Crystal & Space group & Case & Functional & Remark & Result & experiment \\
\hline
(110) tetragonal Ag$_{4}$AuBa$_{5}$ surface & P4/mmm & 11.3 Å thick & HISS & - & work function φ 2.32 eV & - \\
KSe & P-62m & neutral K interstitial, 36-atom cell & AK13 & doubtful & total magnetization of the cell 1 Bohr magnetons & - \\
(100) orthorhombic Ba$_{4}$BiI$_{5}$ surface & Immm & 5.2 Å thick & r²SCAN & - & specific surface energy 0.29 J m⁻² & - \\
MgZn2O3 & Pmn21 & (100) surface, 9.7 Å film & HSE & - & specific surface energy 1.14 J m⁻² & - \\
(100) tetragonal InSe$_{3}$Y$_{4}$ surface & I4/mmm & 14.5 Å thick & LDA & - & work function φ 3.60 eV & - \\
CuTiW & - & (100)-cut slab, ~8 Å thick, indexed on the ordered crystal's axes & HSE12s & - & calculated energy gap 0.00 eV & - \\
(110) tetragonal AlInN$_{4}$Sc$_{2}$ surface & P4mm & 11.1 Å thick & HISS & - & calculated energy gap 2.36 eV & - \\
tetragonal Ag$_{6}$InSb & P4/mmm & neutral antimony-site vacancy, 32-atom supercell, referenced to the pure elements & GGA-PBEsol & - & defect formation enthalpy ΔH$_{f}$ 0.96 eV & - \\
Mg6Ga5Al & Immm & - & MACE-MPA-0 (machine-learned potential) & - & V/N 19.3 Å³ per atom & - \\
trigonal Ga$_{2}$Mn$_{2}$Sn & P$\bar{3}$m1 & - & LDA & - & density of states N(E) averaged over approximately E$_{F}$ ± 0.2 eV 0.769 states/eV per atom; spin polarisation of the electronic states near the Fermi level -55.30 %; maximum local spin moment 2.600 Bohr magnetons & - \\
monoclinic MoS$_{2}$Se$_{2}$W & P2/m & - & rev-vdW-DF2 & - & heat of formation -0.81 eV/atom & - \\
orthorhombic Co$_{5}$Ni$_{2}$Ru$_{3}$ & Amm2 & - & GGA-PBEsol & - & average distance between Co and its 12 nearest neighbours 2.510 angstrom & - \\
FePt6Cu & P4/mmm & Co substituting for Fe, 1 in 4 & r²SCAN+rVV10 & - & ΔE$_{sub}$ 0.67 eV & - \\
trigonal silicon carbide & P3m1 & substitutional rhenium impurity at the silicon site (site 1 of 5), substituted fraction x = 1/20 & r²SCAN & doubtful: the moment doesn't fit the electron count, so bands are partly filled on this k-mesh & calculated largest gap near E$_{F}$ 0.861 eV; calculated occupied-unoccupied gap 0.000 eV & undoped SiC (8-layer polytype, P63mc): band gap = 2.8 eV (optical) \\
Ba2MgAu3Ge4 & P-4m2 & Bi substituting for Ge (site 1 of 3), 1 in 16 & r²SCAN+D3(BJ)-ATM+SOC & - & density of states N(E) averaged over approximately E$_{F}$ ± 0.4 eV 0.352 states/eV per atom & - \\
Mg4Ag5Zn & P4/mmm & (110) surface, 6.9 Å film & HSE & - & calculated energy gap 0.00 eV & - \\